compound, space group, lab value, functional, theoretical E_gap [eV]
Sr2CrTiO6, Fm-3m, -, r2SCAN+U, 0.1
KGa2Te6Cl9, "P1, No. 1", -, r2SCAN+rVV10, 1.9
beryllium bromide, "Pca2_1, No. 29", -, G0W0 with spin-orbit coupling, 7.3
Cr(BF4)F, C2/c, -, r2SCAN+U, 2.2
Be2AlO2N, "Cmc2_1, No. 36", -, hybrid DFT (HSE06), 7.0
AlNbO3 (aluminum niobium oxide), "C2/m, No. 12", -, DFT (r2SCAN), 1.2
La3Sc2AlO9 (lanthanum scandium aluminum oxide), "P-3c1, No. 165", -, DFT (r2SCAN), 4.8
Mg3VO4 (magnesium vanadium oxide), "P2/m, No. 10", -, hybrid DFT (HSE06), 3.4
CoZn2Si (cobalt zinc silicide), "P4_2/mnm, No. 136", -, DFT (r2SCAN), 0.0
bismuth oxide, "I-43d, No. 220", Bi2O3 (P21/c): band gap 2.8 eV (approximate), DFT (r2SCAN), 3.1
VMoF8 (vanadium molybdenum fluoride), "P2_1, No. 4", -, r2SCAN+U+rVV10, 1.4
Sr3RuO5, P4/mbm, -, hybrid DFT (HSE06), 1.4
1T-zirconium disulfide, -, band gap 1.68 eV (n-type), hybrid DFT (HSE06), 1.7
CaSeO4, I41/a, -, DD-r2SCANH with spin-orbit coupling, 7.7
Zn2(SeO3)(SeO4), "P1, No. 1", -, hybrid DFT (HSE06), 5.0
Al2Ge2TeSe, "R3m, No. 160", -, G0W0 with spin-orbit coupling, 1.7
indium(III) selenide, "R3m, No. 160", "band gap 1.42 eV (alpha, 3R rhombohedral, single crystal, UV-vis absorption)", r2SCANh, 1.5
BeNi3O4, R3m, -, hybrid DFT (HSE06), 3.2
Mn3CoP3, C2/m, -, r2SCAN+rVV10, 0.0
MgOs2O6 (magnesium osmium oxide), "Pnn2, No. 34", -, hybrid DFT (HSE06), 1.8
SrAlSbO4, "P2_1/c, No. 14", -, DFT (r2SCAN), 3.6
NaCa2CuS3 (sodium calcium copper sulfide), "R3m, No. 160", -, hybrid DFT (HSE06), 2.5
ZrTi2C, P-3m1, -, DFT (r2SCAN), 0.0
YCoHfN3, R3m, -, r2SCANh, 1.5
MgAl2Se4 (magnesium aluminum selenide), "R-3m, No. 166", -, hybrid DFT (HSE06), 2.1
Cr2Au2C (chromium gold carbide), "P-3m1, No. 164", -, DFT (r2SCAN), 0.0
SrFe4V2O12, R-3, -, r2SCAN+U, 2.5
ScHf3N5 (scandium hafnium nitride), "R-3m, No. 166", -, DFT (r2SCAN), 0.7
InWO3, P-1, -, DFT (r2SCAN), 1.8
Co2B6O9F3(NO3), R3, -, r2SCAN+U+rVV10, 2.6
BaRuI6 (barium ruthenium iodide), "Pmma, No. 51", -, DFT (r2SCAN), 0.0
Mg2Be(CN2)3, "Pc, No. 7", -, r2SCAN+rVV10, 4.0